DFT results

## YInB2N4 (space group Cm, No. 8)
PBE results
bulk modulus B: 84 GPa

## La2ScAlO6 (space group C2/m, No. 12)
SevenNet-0 (machine-learned potential) results
bulk modulus B: 158 GPa

## L12 TaIr3 (space group Pm-3m)
PBE results
bulk modulus B: 325 GPa

## CdCr2Se4 spinel
PBE results
bulk modulus B: 66 GPa
experiment: bulk modulus 81 GPa (powder, 300 K, synchrotron XRD in helium)

## Ga3Al2InN3P3 (space group P31m, No. 157)
PBE results
bulk modulus B: 104 GPa

## Ti2Co3Al3 (space group P-4m2, No. 115)
EAM (force field) results
bulk modulus B: 130 GPa

## Ba2CuSe3 (space group P-6, No. 174)
SevenNet-l3i5 (machine-learned potential) results
bulk modulus B: 26 GPa

## HfGe2SiO8 (space group C2, No. 5)
MACE-MPA-0 (machine-learned potential) results
bulk modulus B: 18 GPa

## CdZn2SeTe2 (space group Cm, No. 8)
MACE-MPA-0 (machine-learned potential) results
bulk modulus B: 44 GPa

## NiSi (space group Pm-3m, No. 221), in the NiAl lattice
PBE results
bulk modulus B: 131 GPa
experiment: unstrained NiSi (Pnma): bulk modulus 165 GPa (powder, 300 K, synchrotron X-ray diffraction in a diamond anvil cell)

## ordered Sn0.25Ge0.125Si0.625 (space group P-42m, No. 111)
PBEsol results
bulk modulus B: 73 GPa

## In2AlP3 (space group P3m1, No. 156), in the In2AlAs3 lattice
PET-OMAD-S (machine-learned potential) results
bulk modulus B: 41 GPa